Computed values

At the DFT-r2SCAN level, CdMg5S5Se (P3m1) (remark: without LO-TO splitting) shows a maximum zone-center phonon frequency (no LO-TO splitting) of 399 1/cm.

At the rev-vdW-DF2 level, trigonal W2ZrS8 (P-3m1, #164) shows a direction-averaged hole mass mh (harmonic mean) of 0.731 mₑ.

At the PBEsol+DMFT level, monoclinic CdMnMg2SeTe3 (Pm, #6) (remark: not the ground state) shows a long-time d-shell moment in the paramagnet (maximum over sites) of 4.835 μ_B and a largest instantaneous d-shell magnetic moment of 4.852 μ_B.

According to MACE-MPA-0 (machine-learned potential), tetragonal Co2UP2 (P4/nmm, #129) has an E_f of -0.83 eV atom⁻¹.

According to vdW-DF, Ti5Ir (Cmmm) (remark: doubtful: it includes the strain energy of another functional's geometry) has an E_f of -0.34 eV atom⁻¹.

At the BLYP level, Ta5C6 (Cmmm) (remark: doubtful: it includes the strain energy of another functional's geometry) shows an E_f of -0.27 eV atom⁻¹.

At the r2SCAN+rVV10 level, monoclinic GeFBr (P21/m, #11) (in the SnFBr lattice) shows a CBM effective mass of 0.63 mₑ.

According to r2SCAN+D3(BJ), CO2-III (Cmce) (remark: doubtful: two programs disagree under rVV10) has an atomic volume of 13.9 Å^3/atom. In experiments on CO2 (Pa-3), the volume is 14.82 Å³/atom (150 K, diffraction).

According to DFT-PBEsol, Ir21B6Sn2 (Fm-3m) has an atomic volume of 12.9 Å^3/atom.

At the DD-RSH-CAM+SOC level, triclinic C8H7ClO2Ru (P-1, #2) shows a theoretical bandgap energy of 6.16 eV.

At the DFT-PBEsol level, WTaMoNi5 (Cm) shows a mass density of 12.55 g cm⁻³, a mean nearest-neighbour distance of 2.492 Å, a unit-cell edge length a of 8.410 Å, a unit-cell edge length b of 5.177 Å, a unit-cell parameter c of 6.156 Å and a lattice parameter β (conventional cell) of 131.9 °.

According to PET-MAD-S 1.6 (machine-learned potential), tetragonal In3PBi2 (P4/mmm, #123) has an E_f of 0.15 eV atom⁻¹.

According to DFT-PBEsol, hexagonal Ni6Pt2LaCaB2 (P6/mmm, #191) ((0001) in-plane biaxial strain of -1%) has a density of states N(E) averaged over approximately EF ± 0.4 eV of 0.440 states/eV per atom, a strain energy per atom of 2.716 meV/atom and an avg. in-plane stress (+ = tension) of -3.328 GPa.

At the DFT-r2SCAN level, trigonal Ca3OTe2 (P-3m1, #164) shows a CBM effective mass of 0.42 mₑ.

According to SevenNet-l3i5 (machine-learned potential), hexagonal InPd2Sr (P63/mmc, #194) has a Hill shear modulus of 19.79 GPa, a Young's modulus E in the Hill approximation of 52.38 GPa, an elastic modulus C11 of 102.7 GPa, an elastic modulus C12 of 58.66 GPa, an elastic modulus C13 of 25.87 GPa and an elastic modulus C33 of 56.29 GPa.

According to HSEsol, Sc3In2N5 (Immm) (+3% biaxial strain in the (100) plane, other dimensions held) has a theoretical minimum direct band gap of 1.859 eV.

At the revTPSS level, ScSb (P63/mmc) shows a density of states N(E) averaged over approximately EF ± 0.2 eV of 0.229 states/eV per atom and an average electron speed at the Fermi level of 5.116 10⁵ m/s.

At the DFT-r2SCAN level, tetragonal Ir2Mo5Ti (P-4m2, #115) (+3% [100] uniaxial strain) shows a density of states N(E) averaged over approximately EF ± 0.2 eV of 0.959 states/eV per atom, a strain energy per atom of 17.41 meV/atom and a uniaxial stress (tension positive) of 12.03 GPa.

According to TM, tetragonal InCuPd2 (P4/mmm, #123) (under biaxial strain of +2% in the (110) plane, other dimensions fixed) has a density of states N(E) averaged over approximately EF ± 0.2 eV of 0.232 states/eV per atom.

According to r2SCAN+D3(BJ), C5H4N2O3Se2 (P-1) (at 1.5 GPa) has a theoretical minimum direct band gap of 2.370 eV.

At the r2SCAN+D3(BJ) level, monoclinic C8H18N4O6 (P21/c, #14) (under 0.5 GPa) shows an atomic volume of 7.8 Å^3/atom. In experiments on C8H18N4O6 (P21/c) at ambient pressure, the volume is 9.10 Å³/atom (300 K, diffraction).

At the LDA (VWN) level, cubic AgPt4Y (F-43m, #216) (in the CaPt4Ag lattice) shows a density of states N(E) averaged over approximately EF ± 0.2 eV of 0.680 states/eV per atom.

At the DFT-r2SCAN level, trigonal Hg2Mg4STe5 (P3m1, #156) shows a theoretical bandgap energy of 0.00 eV.

At the r2SCAN+SOC level, orthorhombic Hf4MgN5 (Immm, #71) shows a theoretical bandgap energy of 0.00 eV.